We ran HSE on a two-dimensional structure of HfSnSe2S2 (-0.8% uniaxial strain in its plane, at right angles to a shortest lattice vector) and found that its computed minimum direct band gap is 1.090 eV.
We ran HSE on Y2ScNbO7 (Cm) (+2.4% biaxial strain in the (010) plane) and found that its computed minimum direct band gap is 5.763 eV.
We ran HSE on ordered PbS0.25Se0.75 (Pmmm) and found that its computed minimum direct band gap is 0.579 eV.
When a two-dimensional structure of ZrSnN2Cl2 is calculated with GGA-PBEsol, the computed minimum direct band gap is 1.586 eV.
We ran TPSS on Cs2SnI6 (Fm-3m) (-0.75% uniaxial strain along [111]) and found that its computed minimum direct band gap is 0.373 eV.
When ordered Ge2.5Si0.5N4 (F-43m) (-1% biaxial strain in the (001) plane) is calculated with PBE+D3(BJ), the computed minimum direct band gap is 1.952 eV.
When RbNaTa2O6 (P4/mmm) is calculated with GGA-PBEsol, the computed minimum direct band gap is 2.277 eV.
Measurements on unstrained ZrTiO4 (alloy, Pbcn) find a band gap of 3.65 eV (diffuse reflectance at room temperature). When ZrTiO4 (Cmmm) (+1.5% uniaxial strain along [001]) is calculated with GW (G0W0 from PBE), the computed minimum direct band gap is 3.525 eV.
We ran GGA-PBE on SnWO5 (Pmn21) (at 9 GPa) and found that its computed minimum direct band gap is 1.157 eV.
In experiments on Ba2In2O5 (Ima2), the optical gap is 2.94 eV (at an unstated temperature, by diffuse reflectance spectroscopy, on a polycrystal). We ran HSE on Ba2In2O5 (Ima2) and found that its computed minimum direct band gap is 2.103 eV.
Experimentally, MoSe1.5Te0.5 (alloy, P63/mmc) has an optical gap of 1.42 eV (1 layer, photoluminescence peak). We ran LDA on ordered MoSe1.5Te0.5 (P3m1) (-1.2% biaxial strain in the (0001) plane) and found that its computed minimum direct band gap is 0.988 eV.
We ran r²SCAN on GeSi2O6 (C222) (+1.2% biaxial strain in the (100) plane) and found that its computed minimum direct band gap is 5.346 eV.
We ran AM05 on K6ZnTe4 (P63mc) (+2% biaxial strain in the (0001) plane, other dimensions held) and found that its computed minimum direct band gap is 1.720 eV.
When LaTaO4 (P-4m2) is calculated with HSE, the computed minimum direct band gap is 4.117 eV.
We ran GW (G0W0 from PBE) on K2Ca2AsSb (P4mm) and found that its computed minimum direct band gap is 1.956 eV.
We ran B3LYP on orthorhombic perovskite ScAlO3 and found that its computed minimum direct band gap is 6.838 eV.
We ran PBE+D3(BJ) on kesterite Cu2ZnSnS4 (+2% biaxial strain in the (001) plane, other dimensions held) (remark: doubtful: the gap is so narrow that the bands may be crossed or inverted) and found that its computed minimum direct band gap is 0.076 eV.
In the lab, CdS (F-43m) shows a band gap of 2.42 eV (sphalerite, 298 K). When zinc blende CdS is calculated with GW (G0W0 from LDA), the computed minimum direct band gap is 2.130 eV.
When MgCd2Se3 (Cmc21) (on the lattice of MgCd2S3) is calculated with r²SCAN, the computed minimum direct band gap is 2.150 eV.
We ran r²SCAN on GaB5As6 (Pmm2) (-1% uniaxial strain along [001]) and found that its computed minimum direct band gap is 0.651 eV.
When ZrSiC2 (P63mc) (-1% biaxial strain in the (10-10) plane) is calculated with HSE06@PBE (remark: doubtful: the k-points may have missed a band edge, or a crossing of bands), the computed minimum direct band gap is 1.392 eV.
When BaCaW2O8 (I-4) (at 10 GPa) is calculated with PBE0@PBE, the computed minimum direct band gap is 6.805 eV.
Experiment gives unstrained BaZrO3 (cubic perovskite, Pm-3m) a smallest direct gap of 4.86 eV (UV-visible transmittance). We ran PW91 on cubic BaZrO3 (Pm-3m) (+1.6% uniaxial strain along [111]) and found that its computed minimum direct band gap is 3.332 eV.
When AlGaPAs (Pmc21) (at 1.5 GPa) is calculated with GGA-PBEsol, the computed minimum direct band gap is 1.229 eV.
When K2RbBiI6 (Fm-3m) is calculated with r²SCAN, the computed minimum direct band gap is 3.244 eV.
We ran r²SCAN on Zr3SiO8 (Amm2) and found that its computed minimum direct band gap is 4.107 eV.
We ran SCAN on HgGeSe2 (Pmn21) (+1.2% biaxial strain in the (001) plane) (remark: doubtful: it relaxed to a cell whose proportions differ from the given one's by over 8%) and found that its computed minimum direct band gap is 0.823 eV.
Experiment gives SrTiO3 (cubic perovskite, Pm-3m) a smallest direct gap of 3.75 eV. When SrTiO3 (P4mm) is calculated with GW (G0W0 from PBE), the computed minimum direct band gap is 3.868 eV.
Experiment gives InGaO3 (β-Ga2O3 type, C2/m) a band gap of 3.3 eV (approximate). We ran GGA-PBE on InGaO3 (R3c) and found that its computed minimum direct band gap is 1.386 eV.
We ran HSE06@PBE on SnGe3Si2N8 (Pm) (+1.6% biaxial strain in the (001) plane, other dimensions held) and found that its computed minimum direct band gap is 3.387 eV.
When YAlPAs (R3m) (on the lattice of InAlPAs) is calculated with GW (G0W0 from PBE), the computed minimum direct band gap is 2.314 eV.
When cubic Cs2SnBr6 is calculated with PBE0@PBE, the computed minimum direct band gap is 3.126 eV.